Computed values

Within SG4, a sheet of Sb$_{2}$SeTe$_{2}$ (space group P2/m) (number of layers: 2) is found to have a calculated minimum direct band gap of 0.383 eV. When bulk Sb2SeTe2 (alloy, R-3m) is measured, the band gap is 0.24 eV (300 K, infrared transmission).
Within LDA+SOC, In substituting for Cu (site 1 of 2) in kesterite Cu2ZnGeS4 (space group I-4) (1 in 8) is found to have a calculated occupied-unoccupied gap of 0.000 eV.
Within r²SCAN+SOC, a (010)-oriented GaAu$_{5}$Sc$_{6}$ surface (space group Cmmm) (7.1 Å thin film) (remark: doubtful: it includes the strain energy of another functional's geometry) is found to have an E$_{surf}$ of 1.22 J/m2.
NiSe$_{2}$O$_{5}$ (nickel(II) diselenite) (space group C2/c) was studied in PBEsol+DMFT, where its max. long-lived d moment (PM state) equals 1.878 μ_B and its largest equal-time local magnetic moment of any d shell equals 1.913 μ_B.
The neutral point defect La$_{Mg}$ in Al$_{2}$Pt$_{4}$LaMg (space group R$\bar{3}$m) (32-atom host supercell, chemical potentials taken from the elemental phases) was studied in MS-B86bl (remark: doubtful: it includes the strain energy of another functional's geometry), where its formation energy E$_{f}$ equals 2.29 eV.
Within PET-MAD-S 1.6 (machine-learned potential), Cd$_{2}$Pb$_{4}$Te$_{3}$Se$_{3}$ (space group C2) (remark: doubtful: the cell and its end members may not have kept one structure) is found to have a formation energy referenced to the Immm phases of Pb$_{2}$CdSe$_{3}$ and Pb$_{2}$CdTe$_{3}$ of 12.58 meV/atom.
Within DFT-LDA, a sheet of AlPSiS (space group P3m1) (layer count 1) is found to have an electron band mass of 0.87 mₑ.
a (001)-oriented Pd$_{2}$AsSe surface (space group P2$_{1}$/c) (8.5 Å thin film) was studied in r²SCAN+rVV10, where its density of states within about 0.2 eV of the Fermi energy equals 0.427 states/eV per atom.
Within HSE06 hybrid DFT, the point defect Nb$_{Si}$ in A15 trimolybdenum silicide (space group Pm$\bar{3}$n) (12.5% Nb doping) is found to have a density of states within about 0.4 eV of the Fermi energy of 0.424 states/eV per atom.
The (11-20) surface of MgCd2S2Te (space group P3m1) (10.6 Å film) was studied in HSE06 hybrid DFT, where its mean distance to the closest neighbouring atom equals 2.525 angstrom, its slab thickness between the outermost nuclei equals 9.724 angstrom and its minimum atomic pair distance r$_{min}$ equals 2.388 angstrom.
Within HSE06 hybrid DFT, Li substituting for Ni (next to 4 Cu, 1 Sb and 3 Sn) in Ni6Cu3Sn2Sb (space group P-3m1) (1 in 24) is found to have a substitution energy E$_{sub}$ of -0.30 eV.
The point defect Se$_{Ta}$ (site 2 of 2) in 6R-tantalum disulphide (space group R3m) (1 of 8 replaced) was studied in MACE-MPA-0 (machine-learned potential) (remark: doubtful: it includes the strain energy of another functional's geometry), where its substitution energy E$_{sub}$ equals 4.27 eV.